PBEsol+U run on CrBO4 (I-4) finished: electron effective mass = 4.13 m_0
AM05 run on FrNaH2 (P4/nmm), H_i^0, pure-element reservoirs, 32-atom supercell (remark: doubtful: it includes the strain energy of another functional's geometry) finished: formation energy E_f = 2.2 eV
optB88-vdW run on Sn3GeS4Se4 (Pm), atomically thin sheet, 1L (remark: doubtful: it includes the strain energy of another functional's geometry) finished: formation energy per atom = -0.2 eV/atom
r²SCAN run on Sr2CaPd3Sb4 (C222) finished: density of states within about 0.4 eV of the Fermi energy = 0.409 states/eV per atom
HSE06 run on RbLiZnO2 (C2/m), S_O (3-fold site), x_S = 8.33% finished: calculated widest band gap in the vicinity of the Fermi level = 3.731 eV, calculated highest occupied to lowest unoccupied eigenvalue gap = 3.731 eV
vdW-DF2 run on Na4Al2Sc2Te5Se3 (Cm) (remark: doubtful: it includes the strain energy of another functional's geometry) finished: mixing energy relative to Na2AlScTe4 and Na2AlScSe4 in the P2/m structure = 19.18 meV per atom
HSE06 run on Mg2IrAl3 (P63/mmc), (10-10) surface, 13.6 Å film (remark: doubtful: it includes the strain energy of another functional's geometry) finished: surface energy σ = 1.0 J/m2
r²SCAN+SOC run on La3CdAlS7 (P63), neutral Al interstitial, 24-atom cell, from the pure elements (remark: doubtful: it includes the strain energy of another functional's geometry) finished: formation energy E_f = 2.7 eV
HSE06 run on TiFe3Al2 (P4/mmm) finished: density of states within about 0.2 eV of the Fermi energy = 0.213 states/eV per atom, spin polarization P close to the Fermi level = -34.08 %, largest single-site spin moment (m_max) = 2.399 μ_B
r²SCAN run on FePd8Ni2 (C2/m) finished: ρ = 10.97 g/cc, average nearest-neighbor distance = 2.637 Å, unit-cell edge length a = 13.64 Å, lattice parameter b = 3.894 Å, lattice parameter c = 6.077 Å, β angle of the conventional unit cell = 106.1 °
LDA run on PdP2S6 (C2) finished: calculated band gap = 0.5 eV
MACE-MPA-0+D3(BJ) (machine-learned potential) run on HgGaTeI (P3m1) finished: stiffness matrix element C44 = 12.04 GPa, νH = 0.273
r²SCAN run on BaRhSbF (P4/nmm) finished: unit-cell edge length a = 4.443 Å, lattice parameter c = 9.295 Å, ρ = 6.895 g/cc, average nearest-neighbor distance = 2.627 Å, Rh–neighbour distance averaged over the 4 closest atoms = 2.599 Å
WC run on Ba2MgF6 (I4/mmm) finished: electron effective mass = 0.50 m_0
HSE06 run on Y2Rh3GaGe4 (P-4m2), Cd_Ga, 1-in-4 replacement finished: density of states within about 0.4 eV of the Fermi energy = 0.361 states/eV per atom
HSE06 run on Cd3Hg2SeTe4 (R3m) finished: atomic volume = 34 Å^3/atom
TASK run on Ba3HfSn2O9 (P-3m1), Bi_Sn, x_Bi = 25% (remark: doubtful) finished: net spin magnetization integrated over the cell = 0.441 μ_B, largest single-site spin moment (m_max) = 0.093 μ_B
r²SCAN run on MgScAu2, (110) film, about 9 Å thick, with Ag for the outermost Au finished: E_vac − EF = 3.8 eV
r²SCAN run on CaZnSi (P6_3/mmc), V_Zn^0, 24-atom simulation cell finished: average nearest-neighbor outward relaxation at the defect site = 0.022 Å, largest displacement magnitude among host-lattice atoms = 0.062 Å
HSE06+D3(BJ) run on 2H beta-GaSe, Ni_Ga, 1-in-16 replacement finished: net spin magnetization integrated over the cell = 1 μ_B, largest single-site spin moment (m_max) = 0.953 μ_B
HSE06 run on TiSnS3Se, V_Se^0 (next to 2 Sn and 1 Ti) in a sheet, 36-atom simulation cell finished: calculated widest band gap in the vicinity of the Fermi level = 1.071 eV, calculated highest occupied to lowest unoccupied eigenvalue gap = 1.071 eV, net spin magnetization integrated over the cell = 2 μ_B, largest single-site spin moment (m_max) = 0.630 μ_B
MACE-MPA-0 (machine-learned potential) run on V4AgTe8 (F-43m) finished: shear modulus (VRH average) = 19.07 GPa, Young's modulus (Voigt–Reuss–Hill average) = 49.82 GPa, stiffness matrix element C11 = 62.57 GPa, stiffness matrix element C12 = 32.97 GPa, stiffness matrix element C44 = 22.60 GPa, νH = 0.306
PET-MAD-S 1.6 (machine-learned potential) run on CaVB4 (11-20) surface (P6/mmm), thickness t = 7.6 Å finished: surface energy σ = 2.1 J/m2
PBEsol+D3(BJ) run on K2SiAsP (Ima2) finished: atomic volume = 26 Å^3/atom
PBEsol+DMFT run on L12-ordered Fe3Pt, Si_Fe, 1-in-24 replacement finished: max. long-lived d moment (PM state) = 2.085 μ_B, max. instantaneous d moment = 2.535 μ_B
PBEsol run on RbKSc2S4 (P-6m2), V_S^0 (site 2 of 2), 32-atom simulation cell (remark: doubtful) finished: net spin magnetization integrated over the cell = 0.444 μ_B, largest single-site spin moment (m_max) = 0.032 μ_B
r²SCAN run on CdZn3S3Se (Cm) finished: electron effective mass = 0.17 m_0
r²SCAN run on Pd5Au (100) surface (Cmmm), thickness t = 7.8 Å finished: density of states within about 0.2 eV of the Fermi energy = 1.716 states/eV per atom
HSEsol run on In3GaP4 (I2_12_12_1), P_In^0 (site 2 of 3), 32-atom simulation cell finished: calculated widest band gap in the vicinity of the Fermi level = 0.456 eV, calculated highest occupied to lowest unoccupied eigenvalue gap = 0.000 eV, largest single-site spin moment (m_max) = 0.033 μ_B [observed: In0.75Ga0.25P (P63mc): band gap = 1.6 eV (nanostructure, 10 K, photoluminescence assigned to band-to-band emission)]
r²SCAN run on Y2HfP3 (I4/mmm), V_Y^0, 30-atom simulation cell finished: average nearest-neighbor outward relaxation at the defect site = -0.013 Å, largest displacement magnitude among host-lattice atoms = 0.081 Å
r²SCAN run on rhombohedral BaTiO3, Pt_Ti, 1-in-9 replacement finished: substitutional energy = 8.4 eV
PBEsol+DMFT run on L12-ordered CoPt3 finished: max. long-lived d moment (PM state) = 1.663 μ_B, max. instantaneous d moment = 1.948 μ_B